formula & symmetry & case & functional & remark & result & experimental value \\
\hline
rock-salt ZrO & Fm-3m & no spin & r²SCAN & - & mass per unit volume 7.44 g cm⁻³; cohesion energy 6.71 eV/atom; density of states at the Fermi level 0.447 per eV per atom & - \\
V$_2$ZnO$_6$ & C2/m & - & derived from a search for surface states (r2SCAN) & may differ on a face or cut of like energy & surface-to-bulk band gap ratio (semilocal DFT) 97 % & - \\
VAgK$_2$Se$_4$ & Fddd & neutral vacant silver site, at the Ag-rich extreme & r2SCAN+rVV10 & - & defect formation enthalpy ΔH$_f$ 1.16 eV & - \\
Cu$_2$SiTe$_3$ & Cc & - & r²SCAN & - & ε$_∞$ (r2SCAN) 14.43 & - \\
BiGaO3 & R3c & neutral Bi vacancy & r²SCAN & - & ΔM$_{tot}$ per vacancy 2.33 μ_B & - \\
Ag2MoO4 & Fd-3m & - & HSE06 & - & calculated bandgap energy 3.59 eV & optical gap 3.38 eV (the highest of five samples, the lowest being 3.30 eV, at an unstated temperature, by diffuse reflectance, on a powder) \\
fresnoite-type V$_3$K$_2$O$_8$ & - & - & HSE06 & - & calculated bandgap energy 2.88 eV & optical gap 0.5 eV (in the basal plane, ab-plane reflectance with Kramers-Kronig analysis) \\
Hf4Rh5Ir & Cmmm & (100) surface & r²SCAN & - & surface energy per unit area 1.87 J/m^2 & - \\
Zn2BeO3 & Cmc21 & - & HSE06 & - & calculated E$_g$ (direct) 3.98 eV & - \\
Ag2BeSnTe4 & I-42m & neutral Te vacancy & r2SCAN+rVV10 & - & ΔM$_{tot}$ per vacancy 0.00 μ_B & - \\
In$_3$RhSc$_4$ & Im-3m & - & r²SCAN & - & net spin moment 0.00 Bohr magnetons per atom & - \\
Sc$_2$SbS & R-3m & - & r2SCAN+rVV10 & - & mass per unit volume 4.80 g cm⁻³; energy relative to competing phases 69 meV per atom; cohesion energy 5.16 eV/atom; density of states at the Fermi level 0.46 per eV per atom & - \\